Computed values

Ge4SiC (P3m1) by DFT-PBEsol → formation energy per atom 0.42 eV/atom
orthorhombic Pd₂Bi (Cmc2₁) by r2SCAN+SOC → formation energy per atom -0.16 eV/atom
tetragonal WCoNi₂ (I4/mmm) by PET-OMat-S (machine-learned potential) → formation energy per atom -0.07 eV/atom
trigonal Ti₅SSe₈Te (P3m1) by PET-MAD-S 1.6 (machine-learned potential) (remark: doubtful: it includes the strain energy of another functional's geometry) → formation energy per atom -1.28 eV/atom
hexagonal LaGe₃ (P6₃/mmc) by PET-OMat-S (machine-learned potential) → formation energy per atom -0.49 eV/atom
tetragonal EuCuSBr (P4/nmm) by DFT-PBEsol → formation energy per atom -1.22 eV/atom
monoclinic Ta₂Mo₄C₃ (C2/m), C2/m atomic arrangement with 44% mixed pairs by DFT (r2SCAN) → formation energy per atom -0.31 eV/atom
orthorhombic C₈H₄Cr₂O₈P₂ (Cmce) by hybrid DFT (HSE06) (remark: doubtful: it includes the strain energy of another functional's geometry) → formation energy per atom -0.55 eV/atom
cubic TiCu₇ (Fm3̄m) by DFT-PBEsol → formation energy per atom 0.08 eV/atom
tetragonal NbRhAuZn (I4̄m2) by BEEF-vdW → formation energy per atom -0.19 eV/atom
rhombohedral La₄Pb₃ (R3̄) by hybrid DFT (HSE06) (remark: doubtful: this method may have relaxed the cell to another structure than the given one) → formation energy per atom -0.79 eV/atom [experimental value: La4Pb3 (I-43d): formation enthalpy -489 kJ/mol (give or take 0.022, at 300 K, by direct isoperibol calorimetry)]
trigonal NiCo₂Pd (P3m1) by DFT (r2SCAN) → formation energy per atom 0.06 eV/atom
VF3Cl (Pm-3m) by DFT-PBEsol → formation energy per atom -1.87 eV/atom
rhombohedral BaHgZn₂ (R3m) by DFT (r2SCAN) → formation energy per atom -0.27 eV/atom
HfTiAsP (P63mc) by DFT-PBEsol → formation energy per atom -1.23 eV/atom
orthorhombic Sc₂AlSi₂ (Immm) by GAM → formation energy per atom -0.65 eV/atom
orthorhombic Pb₄SSeTe₂ (Imma), Imma atomic arrangement with 46% mixed pairs by hybrid DFT (HSE06) → formation energy per atom -0.51 eV/atom
monoclinic Pb₂Sn₂TeSSe₂ (Cm) by r2SCAN-L (remark: doubtful: it includes the strain energy of another functional's geometry) → formation energy per atom -0.49 eV/atom
Ga4Bi2SeS (I-4m2) by SevenNet-0 (machine-learned potential) → formation energy per atom -0.13 eV/atom
rhombohedral KYIn₂Cl₆ (R3) by MACE-MPA-0 (machine-learned potential) → formation energy per atom -1.78 eV/atom
IrCo3Pt (R3m) by DFT (r2SCAN) → formation energy per atom 0.01 eV/atom
monoclinic Hf₂TaTe₆ (C2/m) by optB88-vdW → formation energy per atom -0.63 eV/atom
tetragonal V₅Ru₃ (P4/mmm) by DFT-PBEsol → formation energy per atom -0.28 eV/atom
hexagonal Sr₃Sb₂P (P6̄2m) by DFT (r2SCAN) → formation energy per atom -1.18 eV/atom